(010) Ga2 La3 Rh4 surface (space group C2/m), 8.4 Å slab | r²SCAN | density of states within about 0.2 eV of the Fermi energy 0.678 states/eV per atom
ordered Ta0.125Nb0.875P (space group Cmm2), neutral missing niobium atom (VNb) (site 1 of 4), 32-site supercell, all Δμ = 0 relative to the elemental phases | r2SCAN-L (remark: doubtful: it includes the strain energy of another functional's geometry) | defect formation enthalpy ΔH_f 4.33 eV
NpOI (space group P4/nmm) | rVV10 | unit-cell parameter a 4.064 Å | length of lattice vector c 9.076 Å [observed: a = 4.051, c = 9.193 Å (diffraction)]
(101) Al1 Ru5 Ti4 surface (space group P4/mmm), 11.9 Å slab | r2SCAN+SOC | density of states within about 0.2 eV of the Fermi energy 0.354 states/eV per atom
Cu2 Nb1 (space group P6/mmm) | r²SCAN | formation energy per atom -0.02 eV per atom
Zn2Cd2STe3 (space group Cmm2) | r²SCAN | formation energy per atom -0.60 eV per atom
Ge1 N2 O1 Si1 (space group Pmm2), neutral missing oxygen atom (VO) (next to 2 Si), 40-site supercell, all Δμ = 0 relative to the elemental phases | r²SCAN | defect formation enthalpy ΔH_f 5.68 eV
NiAu5 (space group C2/m) | PET-OMat-S (machine-learned potential) | wavenumber of the lowest-lying optical phonon at the Brillouin zone centre (negative if imaginary) 43.33 1/cm
Al1 Ga5 N5 P1 (space group Cm), neutral missing nitrogen atom (VN) (site 3 of 5), supercell of 36 atoms | r²SCAN | average outward displacement of the defect's nearest neighbors -0.044 Å | maximum atomic displacement in the host lattice 0.328 Å
(110) Co3 Fe5 Ni1 Pd1 surface (space group P4mm), 5.7 Å slab | HISS | work function φ 4.66 eV
Pt1 Sb1 Yb1 (space group F-43m), neutral ytterbium on the platinum site (YbPt), supercell of 24 atoms | r2SCAN+rVV10 | density of states within about 0.4 eV of the Fermi energy 5.182 states/eV per atom
Al3 As1 Ga3 P5 (space group P2), neutral gallium on the phosphorus site (GaP) (site 1 of 3), supercell of 24 atoms | r²SCAN | calculated max. energy gap near E_F 0.497 eV | calculated highest occupied to lowest unoccupied eigenvalue gap 0.000 eV
double perovskite MgNd2TiO6 | GGA-PBEsol | formation energy per atom -3.27 eV per atom
Mn1 O4 Pd1 (space group P2_1/c), copper at the palladium position (CuPd), sublattice concentration 1/6 | PBEsol+DMFT | largest long-lived d-shell local moment in the paramagnetic state 2.885 μB | maximum equal-time d-shell moment 3.100 μB
(100) Mo1 Si1 Ta1 surface (space group Pnma), 10.2 Å slab | LDA | work function φ 3.87 eV
Ga4 Pt1 Ru3 (space group R-3m) | GGA-PBEsol (remark: without LO-TO splitting) | ω_max(Γ) 227 1/cm
Ag1 Sn1 Y1, (10-10) film, approx. thickness 8 Å, Cd instead of the outermost Ag | SOGGA | calculated E_gap 0.00 eV
CaTlTeI (space group R3m), sheet, 1 layer | r²SCAN | calculated minimum direct band gap 2.984 eV
(110) Ir1 Ru2 Si3 surface (space group P4/mmm), 8.3 Å slab | HSEsol | work function φ 5.05 eV
Cr1 In1 S3, neutral missing indium atom (VIn) in a sheet, 20-site supercell, all Δμ = 0 relative to the elemental phases | r2SCAN+rVV10 (remark: doubtful) | defect formation enthalpy ΔH_f 4.09 eV
Ca4Pt2Pd (space group R-3m), (0001) surface, 7.9 Å film | LDA | density of states within about 0.2 eV of the Fermi energy 0.363 states/eV per atom
(10-10) Co2 Ir2 Ru1 surface (space group P-3m1), 9.2 Å slab | LDA | density of states within about 0.2 eV of the Fermi energy 1.263 states/eV per atom | electron spin polarization in an energy window around E_F -18.33 % | maximum local spin moment 1.843 μB
Br1 Co1 Te1 (space group C2/m), sheet, 5-layer stack | r2SCAN+rVV10 | VBM depth below vacuum 5.37 eV
ordered Hf1.5Zr0.5Rh (space group P4/mmm), neutral missing hafnium atom (VHf) (13-fold site), supercell of 24 atoms | GGA-PBEsol | density of states within about 0.4 eV of the Fermi energy 0.854 states/eV per atom
As2 Bi3 Sb1 Y6 (space group P-1), neutral antimony on the arsenic site (SbAs), supercell of 36 atoms | r²SCAN | density of states within about 0.4 eV of the Fermi energy 0.134 states/eV per atom
N2 Si1 Ti4 (space group Cmcm) | HSE | density of states within about 0.4 eV of the Fermi energy 0.385 states/eV per atom
Sn2Pt2SSe7 (space group P1), neutral Pt vacancy (next to 6 Se), 36-atom cell, from the pure elements | vdW-DF2 (remark: doubtful: it includes the strain energy of another functional's geometry) | defect formation enthalpy ΔH_f 2.81 eV
Ir2 Rh1 Sc4 (space group R-3m) | GGA-PBEsol | C33 181.7 GPa | C44 61.38 GPa | Hill-averaged Poisson ratio 0.334 | polycrystalline longitudinal sound velocity 4.808 km s⁻¹ | transverse sound velocity v_t of the polycrystalline aggregate 2.403 km s⁻¹ | Debye temperature from elastic constants 305.4 K
PtAgBi2O6 (space group R3), neutral B interstitial, 30-atom cell | HSE | density of states within about 0.4 eV of the Fermi energy 0.000 states/eV per atom
Bi3 In1 S1 Se1 Te4 (space group Cm) | OFR2 (remark: doubtful: it includes the strain energy of another functional's geometry) | E_mix (ref. In4SSeTe4 and Bi4SSeTe4, both Cm) 12.85 meV atom⁻¹
(010) Ge3 O4 surface (space group Pbam), 12.5 Å slab | r2SCAN+rVV10 | CBM depth below vacuum 3.96 eV
(110) Ag1 Mg1 Y2 surface (space group P4/mmm), 13.0 Å slab | HISS | work function φ 3.57 eV